| Crystal | Symmetry | Case | Functional | Remark | Result | expt. |
|---|---|---|---|---|---|---|
| tetragonal AlInP₂ | P-4m2, #115 | Vac(P)⁰ (next to 4 Al), cell size N_atoms = 32 | DFT-PBEsol | doubtful | calculated widest gap near the Fermi level 0.640 eV | Al0.5In0.5P (alloy, F-43m): smallest direct gap = 2.69 eV (film, 5 K) |
| In2AlPAs2 | P3m1 | - | mBJ | - | calculated widest gap near the Fermi level 1.182 eV; calculated gap between filled and empty levels 1.182 eV | - |